Calculated properties

[PBE] InGa2Al3P6 (space group P31m), point defect V_{Al}[0], 36-atom cell: total spin moment per cell = 1.072 μ_B, largest on-site spin moment = 0.153 μ_B
[PBEsol] Ba2GeSe2Te2 (space group P21/m), Bi substituting for Te (site 2 of 2), 1 in 8: a-axis lattice constant = 7.349 Å, b-axis lattice constant = 7.159 Å, unit-cell edge length c = 9.259 Å, average distance from the dopant site to its nearest neighbor = 2.682 Å, per-atom volume change ΔV/V_0 = 0.274 %
[PBEsol] Hf2GeSiO8 (space group C2): V/N = 23.8 Å³/atom
[PBEsol] Na3AgIn2 (space group Fd-3m), point defect V_{In}[0], 24-atom cell: average outward displacement of the defect's nearest neighbors = -0.029 Å, displacement d_max of the most displaced host atom = 0.130 Å
[PBE] CdZn3S4 (space group P3m1), (11-20) surface, 7.8 Å film: ionisation energy = 6.18 eV
[r2SCAN] LiCrO2 (space group C2/m): largest on-site spin moment = 2.805 μ_B [measured: LiCrO2 (R-3m): ordered moment = 2.68 μB (for Cr, neutron diffraction)]
[PBEsol] Mg2Hf3O8 (space group P63mc), point defect In_{Mg} (4-fold site), 1 in 4 (remark: doubtful): total spin moment per cell = 0.123 μ_B, largest on-site spin moment = 0.040 μ_B
[LDA] CoNiO4 (space group P2/m), 2D sheet, 3 layers: density of states within about 0.2 eV of the Fermi energy = 0.542 states/eV per atom, spin polarisation in the vicinity of the Fermi level = -65.33 %, largest on-site spin moment = 0.731 μ_B
[GFN1-xTB (tight binding)] W2Mo2Se7Te (space group P3m1): calculated widest band gap in the vicinity of the Fermi level = 0.844 eV, calculated ε(lowest unoccupied) − ε(highest occupied) = 0.844 eV
[r2SCAN] In5P2As3 (space group R3m), (11-20) surface, 8.6 Å film: ionisation energy = 5.28 eV
[SevenNet-l3i5 (machine-learned potential)] rock-salt CdO, point defect Cu_{i}[0], 32-atom cell, O-rich: E_f = 2.77 eV
[HSE06@PBE] Ag2ClBr (space group R-3m), (11-20) surface, 8.1 Å film: calculated energy gap = 2.48 eV
[rSCAN] RhPt (space group R-3m), neutral H interstitial, 32-atom cell: density of states within about 0.4 eV of the Fermi energy = 1.453 states/eV per atom
[HSE03] TaVSn2S6TeSe (space group P3m1): total magnetic moment per atom = 0.13 Bohr magnetons per atom
[r2SCAN] cubic CoSe2 (space group Pa-3), (001) surface, 8.8 Å film (remark: doubtful: it includes the strain energy of another functional's geometry): E_surf = 0.45 J/m^2
[PBEsol] RhPtCo3Al10 (space group Pm), neutral Al vacancy (site 6 of 10), 30-atom cell: density of states within about 0.4 eV of the Fermi energy = 0.419 states/eV per atom